{"compound": "Tl2As2SnS6", "space_group": "P-3", "method": "DFT (PBEsol)", "lattice parameter along the a axis [angstrom]": 6.652, "unit-cell edge length c [angstrom]": 7.143, "calculated density [g cm⁻³]": 5.276, "average nearest-neighbor distance [angstrom]": 2.453, "observed": "a = 6.706 Å (single crystal, 293 K, single-crystal X-ray diffraction), density = 5.24 g/cm³ (erniggliite, X-ray density)"}
{"compound": "IrRu3", "space_group": "Cmmm", "system": "P = 4 GPa", "method": "DFT (PBEsol)", "density of states within about 0.2 eV of the Fermi energy [states/eV per atom]": 1.481, "mean carrier speed at the Fermi energy [10⁵ m/s]": 4.162, "spin polarization near EF [%]": -4.06, "largest on-site spin moment [μ_B]": 0.559}
{"compound": "Pb2FeNbO6", "space_group": "P4/mmm", "method": "PET-OMat-S (machine-learned potential)", "remark": "not the ground state", "V/N [Å³ per atom]": 13.3}
{"compound": "Cs3ZnCl5", "space_group": "I4/mcm", "method": "DFT (PBEsol)", "remark": "doubtful", "harmonic mean of the directional hole effective masses [m0]": 2.132}
{"compound": "NbVN2", "space_group": "Pmm2", "system": "biaxially strained by +0.8% in the (001) plane", "method": "SevenNet-l3i5 (machine-learned potential)", "remark": "without LO-TO splitting", "maximum zone-center phonon frequency (no LO-TO splitting) [cm^-1]": 610}
{"compound": "ordered W0.75Mo0.25S2", "space_group": "Pmm2", "method": "PBE+D3(BJ)", "V/N [Å³ per atom]": 17.4}
{"compound": "Co3Mn2S2", "space_group": "R-3m", "system": "biaxially strained by -3% in the (0001) plane", "method": "DFT (PBE)", "net magnetization [μB per atom]": 1.02}
{"compound": "rock-salt chromium nitride", "method": "MACE-MPA-0 (machine-learned potential)", "remark": "not the ground state", "V/N [Å³ per atom]": 8.7, "observed": "volume = 8.92 Å³/atom (diffraction)"}
{"compound": "zirconium disulfide", "system": "atomically thin sheet", "method": "DFT-LDA", "IP [eV]": 6.38}
{"compound": "InAuO", "space_group": "Cmme", "system": "biaxially strained by -2% in the (100) plane", "method": "DFT (PBEsol)", "density of states within about 0.2 eV of the Fermi energy [states/eV per atom]": 0.088, "strain energy Es [meV atom⁻¹]": 3.937, "average in-plane normal stress (+ tensile, − compressive) [GPa]": -1.431}
{"compound": "TaSbO5", "space_group": "Pm", "method": "rSCAN", "remark": "doubtful: it includes the strain energy of another functional's geometry", "formation energy [eV/atom]": -2.25}
{"compound": "barium pernitride", "space_group": "C2/c", "system": "uniaxial strain ε = -3.6% along [100]", "method": "r2SCAN meta-GGA", "density of states within about 0.2 eV of the Fermi energy [states/eV per atom]": 0.488, "strain energy Es [meV atom⁻¹]": 3.892, "longitudinal stress in uniaxial tension (+) or compression (−) [GPa]": -1.813}
{"compound": "In2AlAs3", "space_group": "Pm", "system": "+2.4% [100] uniaxial strain, lateral dimensions fixed", "method": "DFT (PBEsol)", "strain energy Es [meV atom⁻¹]": 4.846, "longitudinal stress in uniaxial tension (+) or compression (−) [GPa]": 2.436}
{"compound": "rock-salt scandium monosulfide", "space_group": "Fm-3m", "method": "DFT-LDA", "density of states within about 0.2 eV of the Fermi energy [states/eV per atom]": 0.481, "mean carrier speed at the Fermi energy [10⁵ m/s]": 7.839}
{"compound": "B2 CoFe", "space_group": "Pm-3m", "system": "uniaxial strain ε = +1.6% along [001]", "method": "SevenNet-l3i5 (machine-learned potential)", "V/N [Å³ per atom]": 11.5, "observed": "unstrained CoFe (Pm-3m): volume = 11.66 Å³/atom (diffraction)"}
{"compound": "AlN", "space_group": "F-43m", "system": "-0.8% biaxial strain in the (001) plane", "method": "r2SCAN meta-GGA", "lowest zone-center optical phonon frequency (negative if imaginary) [cm^-1]": 667.9, "relative permittivity εr (electronic contribution, averaged over directions)": 4.246, "observed": "unstrained AlN (zinc blende, F-43m): electronic permittivity = 4.2"}
{"compound": "Ba2ZrSnO6", "space_group": "P4/mmm", "system": "biaxially strained by +1% in the (001) plane", "method": "rSCAN", "electron band mass [m0]": 0.32}
{"compound": "Hf2ZrTi3H6", "space_group": "Pm", "system": "uniaxial strain ε = +1.2% along [001]", "method": "SevenNet-0 (machine-learned potential)", "strain energy Es [meV atom⁻¹]": 0.609, "longitudinal stress in uniaxial tension (+) or compression (−) [GPa]": 1.419}
{"compound": "L12 ScPd3", "space_group": "Pm-3m", "method": "SevenNet-0 (machine-learned potential)", "compression modulus [GPa]": 143}
{"compound": "ordered In0.75Ga0.25Se", "space_group": "P3m1", "method": "DFT-LDA", "remark": "doubtful: it includes the strain energy of another functional's geometry", "formation energy [eV/atom]": -0.50}
{"compound": "TiSSe", "space_group": "P-3m1", "system": "fixed SnSSe cell", "method": "rVV10", "remark": "doubtful", "density of states within about 0.2 eV of the Fermi energy [states/eV per atom]": 0.266}
{"compound": "AlNbO4", "space_group": "P2/c", "method": "GW (G0W0@PBE)", "theoretical VBM–CBM gap [eV]": 4.88}
{"compound": "LuGaPb", "space_group": "Imma", "method": "MACE-MPA-0 (machine-learned potential)", "remark": "without LO-TO splitting", "maximum zone-center phonon frequency (no LO-TO splitting) [cm^-1]": 202}
{"compound": "ScAlO3", "space_group": "R3c", "method": "DFT (PBEsol)", "formation energy [eV/atom]": -3.36}
{"compound": "In3AlGa2P3As3", "space_group": "P31m", "system": "biaxially strained by +0.5% in the (0001) plane", "method": "DFT (PBE)", "V/N [Å³ per atom]": 25.2}
{"compound": "ScGe2SbS5", "system": "atomically thin sheet", "method": "DFT (PBE)", "remark": "doubtful", "electron affinity [eV]": 5.68}
{"compound": "InAl6N5As2", "space_group": "Imm2", "method": "PET-MAD-S 1.6 (machine-learned potential)", "lowest zone-center optical phonon frequency (negative if imaginary) [cm^-1]": 33.51}
{"compound": "β-tin silicon", "method": "rev-vdW-DF2", "remark": "without LO-TO splitting", "maximum zone-center phonon frequency (no LO-TO splitting) [cm^-1]": 316, "observed": "Si (Fd-3m): highest zone-centre phonon = 520 cm⁻¹ (Raman scattering)"}
{"compound": "TiMoP", "space_group": "Pmn21", "system": "+1.2% biaxial strain in the (001) plane", "method": "DFT (PBEsol)", "density of states within about 0.4 eV of the Fermi energy [states/eV per atom]": 0.584, "strain energy Es [meV atom⁻¹]": 4.694, "average in-plane normal stress (+ tensile, − compressive) [GPa]": 4.564}
{"compound": "MoCrSi2", "space_group": "P21", "system": "+1.6% biaxial strain in the (100) plane", "method": "DFT (PBEsol)", "V/N [Å³ per atom]": 13.3}
{"compound": "tungsten phosphide", "space_group": "P-6m2", "system": "uniaxial strain ε = +1% along [11-20]", "method": "rVV10", "density of states within about 0.2 eV of the Fermi energy [states/eV per atom]": 0.427, "mean carrier speed at the Fermi energy [10⁵ m/s]": 6.211, "strain energy Es [meV atom⁻¹]": 1.212, "longitudinal stress in uniaxial tension (+) or compression (−) [GPa]": 2.615}
{"compound": "Co2Ni2GeSi3", "space_group": "Pm", "method": "DFT (PBE)", "formation energy [eV/atom]": -0.45}